{"formula": "HfIrSb", "sg": "P-42m", "xc": "r2SCAN+SOC", "remark": "doubtful: it includes the strain energy of another functional's geometry", "enthalpy of formation [eV atom⁻¹]": -0.75}
{"formula": "TaMoCo4Al2", "sg": "P4/mmm", "case": "+0.75% biaxial strain parallel to (001)", "xc": "GGA-PBEsol", "V/N [Å3/atom]": 12.6}
{"formula": "Ta6Pd7", "sg": "R-3m", "xc": "EAM (force field)", "elastic modulus C44 [GPa]": 33.63, "Poisson's ratio (Voigt–Reuss–Hill average)": 0.392, "longitudinal wave velocity of the polycrystalline aggregate [km/s]": 4.390, "transverse wave speed cT in a polycrystalline solid [km/s]": 1.852, "Debye temperature from elastic wave velocities [K]": 242.4}
{"formula": "YScTl2Se4", "sg": "P2/m", "xc": "PET-OMAD-S (machine-learned potential)", "bulk modulus [GPa]": 45}
{"formula": "SnSeS", "sg": "P3m1", "xc": "MACE-MPA-0 (machine-learned potential)", "remark": "doubtful: it includes the strain energy of another functional's geometry", "enthalpy of formation [eV atom⁻¹]": -0.35}
{"formula": "WPd7Pt", "sg": "Imm2", "xc": "GGA-PBEsol", "DOS within ~0.2 eV of EF [states/eV per atom]": 0.771}
{"formula": "Ca3Ta2O3Se4", "sg": "P6_3", "case": "cell parameters taken from Ca3Ta2O3S4", "xc": "HSE12s", "theoretical bandgap energy [eV]": 0.00}
{"formula": "AgSnBi", "sg": "P4_2/mmc", "xc": "HSE12+SOC", "theoretical bandgap energy [eV]": 0.00}
{"formula": "MgAl2B6", "sg": "P6/mmm", "xc": "LDA", "enthalpy of formation [eV atom⁻¹]": -0.09}
{"formula": "ordered Ta0.5Nb0.5N", "sg": "P-3m1", "xc": "AM05", "DOS within ~0.2 eV of EF [states/eV per atom]": 0.266, "average Fermi velocity [10⁵ m/s]": 4.332}
{"formula": "La3TiSb5", "sg": "P63/mcm", "case": "-3% uniaxial strain along [11-20]", "xc": "GGA-PBEsol", "theoretical bandgap energy [eV]": 0.00}
{"formula": "GeSc2S4", "sg": "Fmmm", "xc": "LDA", "DOS within ~0.4 eV of EF [states/eV per atom]": 0.244}
{"formula": "WGa8", "sg": "I4/mmm", "xc": "r²SCAN", "V/N [Å3/atom]": 16.4}
{"formula": "V2GaSi", "sg": "P6_3/mmc", "xc": "PBEsol+DMFT", "long-time d-shell moment in the paramagnet (maximum over sites) [μ_B]": 0.332, "largest equal-time local magnetic moment of any d shell [μ_B]": 1.911, "quasiparticle mass renormalization": 1.375}
{"formula": "Hf6Sn2As", "sg": "P-62m", "xc": "HSE", "V/N [Å3/atom]": 21.0}
{"formula": "Ca2PdAu3Al2", "sg": "P3m1", "xc": "MACE-MPA-0 (machine-learned potential)", "V/N [Å3/atom]": 20.9}
{"formula": "MgZnPbCrO6", "sg": "R3", "xc": "GGA-PBEsol", "theoretical bandgap energy [eV]": 0.72}
{"formula": "BaRhO6I", "sg": "P312", "case": "at 5 gigapascals", "xc": "r²SCAN", "remark": "doubtful: two programs disagree under PBEsol", "V/N [Å3/atom]": 14.6}
{"formula": "C22H15I2O6P", "sg": "P1", "xc": "HSE06+D3(BJ)", "remark": "doubtful", "electron effective mass m* [m0]": 3.76}
{"formula": "chromium gallium carbide MAX phase", "sg": "P6_3/mmc", "experimental value": "band gap = 0 eV (Cr2AlC type, a metal, no gap)", "xc": "MS1", "theoretical bandgap energy [eV]": 0.00}
{"formula": "BaMnSb2", "sg": "P4/nmm", "case": "on the lattice of SrMnSb2", "experimental value": "BaMnSb2 (I4/mmm): ordered moment = 3.95 μB (for Mn, at 4 K, by neutron diffraction, on a single crystal)", "xc": "EV93", "largest local spin magnetic moment μ_spin [μ_B]": 3.818}
{"formula": "InGa4AlP6", "sg": "Pmm2", "case": "+3% axial strain in the [001] direction", "xc": "HSE", "V/N [Å3/atom]": 21.4}
{"formula": "MgCdHgS3", "sg": "C2221", "xc": "GGA-PBEsol", "enthalpy of formation [eV atom⁻¹]": -0.73}
{"formula": "Cd3SeTe2", "sg": "P-3m1", "xc": "PET-OMAD-S (machine-learned potential)", "enthalpy of formation [eV atom⁻¹]": -0.32}